Formula  Space group  Case  Functional  Remark  Result  lab value
FeSi-type AlPt  -  external pressure of 7.5 GPa  PET-OMAD-S (machine-learned potential)  -  bulk modulus B0 221 GPa  -
AlMo3  P4/mmm  -  PBEsol  -  mass density 8.628 g/cc; average nearest-neighbor distance 2.706 Å; lattice constant a 3.244 Å; c lattice constant 5.757 Å; ⟨dNN⟩ (Al site, 8-fold coordination) 2.703 Å  AlMo3 (Pm-3n): density = 8.2 g/cm³
antifluorite Li2Te  Fm-3m  at 4.5 GPa  HSE06  -  computed Eg^dir 4.568 eV  -
MgZn2S3 (magnesium zinc sulfide)  #119  -  revPBE  doubtful: it includes the strain energy of another functional's geometry  ΔHf -0.95 eV atom⁻¹  -
CrB-type NiB  -  (001)-plane biaxial strain: +3%, cell clamped out of plane  r2SCAN  without LO-TO splitting  top zone-centre optical mode 764 cm-1  -
YTlTe2 (yttrium thallium telluride)  #166  -  PBEsol  -  average volume per atom 33.0 Å3/atom  -
Sc-Ni compound ScNi  #221  external pressure of 4 GPa  PBEsol  -  DOS within ~0.2 eV of EF 0.625 states/eV per atom; mean Fermi speed 6.280 10⁵ m/s; Voigt–Reuss–Hill shear modulus 54.01 GPa; Young's modulus (Voigt–Reuss–Hill average) 143.0 GPa; C11 201.1 GPa; C12 101.9 GPa  -
wurtzite BP  #186  external pressure of 4 GPa  GFN1-xTB (tight binding)  -  average volume per atom 11.7 Å3/atom  BP (F-43m) at ambient pressure: volume = 11.68 Å³/atom (diffraction)